First-principles data

Task: estimate the HSE06 result for magnesium diselenite (Pbcn, #60).
Answer: calculated minimum vertical gap between the valence and conduction bands 4.48 eV, mass density 4.04 g cm⁻³ and formation energy with respect to competing phases -26 meV per atom

Task: estimate the HSE06 result for CsTaI₆ (R3̄, #148).
Answer: calculated minimum vertical gap between the valence and conduction bands 1.98 eV

Q: What does HSE06 give for Hf₂N₂S (P3̄m1, #164)?
A: The calculated minimum vertical gap between the valence and conduction bands is 2.98 eV, the mass density is 9.74 g cm⁻³ and the formation energy with respect to competing phases is 17 meV per atom.

Task: estimate the HSE06 result for Na2BiSbO6 (R3).
Answer: calculated minimum vertical gap between the valence and conduction bands 3.26 eV

Q: What does HSE06 give for Li₂AuP (C2/c, #15)?
A: The calculated minimum vertical gap between the valence and conduction bands is 0.37 eV.

Task: estimate the HSE06 result for Li₂TiN₂ (P3̄m1, #164).
Answer: calculated minimum vertical gap between the valence and conduction bands 2.59 eV

Task: estimate the HSE06 result for sodium magnesium phosphate (P2₁, #4).
Answer: calculated minimum vertical gap between the valence and conduction bands 6.40 eV

Q: What does vdW-DF-cx give for Tl₂SbF₅ (Fmm2, #42)?
A: The calculated minimum vertical gap between the valence and conduction bands is 3.63 eV.

Task: estimate the HSE06 result for Li₂TiTeO₆ (Pnn2, #34).
Answer: calculated minimum vertical gap between the valence and conduction bands 4.33 eV, bandgap calculated with spin–orbit coupling (SOC) 4.34 eV, mass density 4.56 g cm⁻³ and formation energy with respect to competing phases -8 meV per atom
Experiment gives Li2TiTeO6 (Pnn2) a band gap of 3.67 eV.

Task: estimate the HSE06 result for Rb₂UTiO₆ (P4mm, #99).
Answer: calculated minimum vertical gap between the valence and conduction bands 3.55 eV and bandgap calculated with spin–orbit coupling (SOC) 3.28 eV

Q: What does r2SCAN give for Y₂Zr₃O₉ (P1, #1)?
A: The calculated minimum vertical gap between the valence and conduction bands is 4.72 eV.

Q: What does HSE06 give for Ag3(SeO4)Cl (P-43m)?
A: The calculated minimum vertical gap between the valence and conduction bands is 3.77 eV.